Simulation summary

## SrVO3 in I4/mcm
HSE06 results
electronic permittivity: 5.85
refractive index: 2.42
birefringence: 0.087
reflectance below the gap: 0.172
electronic polarisability: 8.47 Å³ per formula unit

## CaV2O5 in Cmcm
HSE06 results
electronic permittivity: 3.30
refractive index: 1.82
birefringence: 0.061
reflectance below the gap: 0.084
electronic polarisability: 11.9 Å³ per formula unit

## BiTa3O9 in P21/m
HSE06 results
electronic permittivity: 5.10
refractive index: 2.26
birefringence: 0.137
reflectance below the gap: 0.149
electronic polarisability: 23.1 Å³ per formula unit

## Ca3TeS2 in P-3m1
HSE06 results
electronic permittivity: 5.04
refractive index: 2.24
birefringence: 0.035
reflectance below the gap: 0.147
electronic polarisability: 21.1 Å³ per formula unit

## AgIr(SO4)2 in C2/m
r2SCAN results
remark: has imaginary modes
electronic permittivity: 3.53
ionic permittivity: 3.72
refractive index: 1.88
birefringence: 0.091
reflectance below the gap: 0.093
electronic polarisability: 16.4 Å³ per formula unit

## Ca2InRuO6 in P21/c
HSE06 results
electronic permittivity: 5.11
refractive index: 2.26
birefringence: 0.050
reflectance below the gap: 0.149
electronic polarisability: 16.7 Å³ per formula unit

## BaAg2TiF8 in P2/m
r2SCAN results
electronic permittivity: 2.75
ionic permittivity: 7.49
refractive index: 1.66
birefringence: 0.051
reflectance below the gap: 0.062
electronic polarisability: 16.6 Å³ per formula unit

## C6H4CdN4S2 in P21/m
r²SCAN and r²SCAN+rVV10 results
electronic permittivity: 3.18
ionic permittivity: 1.95
refractive index: 1.78
birefringence: 0.324
reflectance below the gap: 0.079
electronic polarisability: 23.1 Å³ per formula unit

## rock-salt lithium hydride
r2SCAN results
electronic permittivity: 3.89
ionic permittivity: 9.52
refractive index: 1.97
birefringence: 0.000
reflectance below the gap: 0.107
electronic polarisability: 1.88 Å³ per formula unit
experiment: electronic permittivity 3.6 (NaCl type, infrared reflectivity oscillator fit), refractive index 1.9847 (at 589.2 nm, 298 K, prism refraction)

## Zn2MnSe3 in Cc
r²SCAN and PBEsol+U results
electronic permittivity: 6.89
ionic permittivity: 2.92
refractive index: 2.62
birefringence: 0.006
reflectance below the gap: 0.201
electronic polarisability: 22.3 Å³ per formula unit

## Sr2GaSbO6 in Fm-3m
HSE06 results
electronic permittivity: 3.76
refractive index: 1.94
birefringence: 0.000
reflectance below the gap: 0.102
electronic polarisability: 14.0 Å³ per formula unit

## Li2Pt(OH)6 (lithium hexahydroxoplatinate(IV)) in P-3
HSE06 results
electronic permittivity: 3.28
refractive index: 1.81
birefringence: 0.083
reflectance below the gap: 0.083
electronic polarisability: 11.2 Å³ per formula unit

## GaSbF6 in C2/m
HSE06 results
electronic permittivity: 2.48
refractive index: 1.58
birefringence: 0.012
reflectance below the gap: 0.050
electronic polarisability: 9.75 Å³ per formula unit

## SrCa2F6 in I4/mmm
HSE06 results
electronic permittivity: 2.11
refractive index: 1.45
birefringence: 0.002
reflectance below the gap: 0.034
electronic polarisability: 8.33 Å³ per formula unit

## BaRhOF4 in Pbcm
HSE06 results
electronic permittivity: 14.2
refractive index: 3.77
birefringence: 4.358
reflectance below the gap: 0.337
electronic polarisability: 19.2 Å³ per formula unit

## Gd11Y5O24 in C2
r²SCAN and HSE06 results
electronic permittivity: 3.68
ionic permittivity: 9.90
refractive index: 1.92
birefringence: 0.001
reflectance below the gap: 0.099
electronic polarisability: 69.8 Å³ per formula unit

## LuY15O24 in C2
r2SCAN results
electronic permittivity: 3.76
ionic permittivity: 9.02
refractive index: 1.94
birefringence: 0.002
reflectance below the gap: 0.102
electronic polarisability: 68.0 Å³ per formula unit

## chalcopyrite-type BeSiP2
r2SCAN results
electronic permittivity: 8.68
ionic permittivity: 1.17
refractive index: 2.95
birefringence: 0.018
reflectance below the gap: 0.243
electronic polarisability: 11.5 Å³ per formula unit

## MgAu2(SO4)4 in Fdd2
HSE06 results
electronic permittivity: 2.99
refractive index: 1.73
birefringence: 0.331
reflectance below the gap: 0.071
electronic polarisability: 30.0 Å³ per formula unit

## NiFeV4O12 in C2
r²SCAN+U and HSE06 results
electronic permittivity: 4.20
ionic permittivity: 4.62
refractive index: 2.05
birefringence: 0.056
reflectance below the gap: 0.118
electronic polarisability: 29.6 Å³ per formula unit

## Ba3Ca3As4P2 in P-62m
HSE06 results
electronic permittivity: 7.08
refractive index: 2.66
birefringence: 0.478
reflectance below the gap: 0.206
electronic polarisability: 58.0 Å³ per formula unit

## Ba2Cu2US5 in C2/m
HSE06 results
electronic permittivity: 6.05
refractive index: 2.46
birefringence: 0.220
reflectance below the gap: 0.178
electronic polarisability: 35.1 Å³ per formula unit

## Ba3In(BO3)3 in R-3
r2SCAN results
electronic permittivity: 3.24
ionic permittivity: 7.25
refractive index: 1.80
birefringence: 0.017
reflectance below the gap: 0.082
electronic polarisability: 22.6 Å³ per formula unit

## MgNiO3 in Pnma
r²SCAN+U results
remark: has imaginary modes
electronic permittivity: 16.3
refractive index: 4.04
birefringence: 0.753
reflectance below the gap: 0.364
electronic polarisability: 8.76 Å³ per formula unit
highest polar longitudinal frequency: 696 cm-1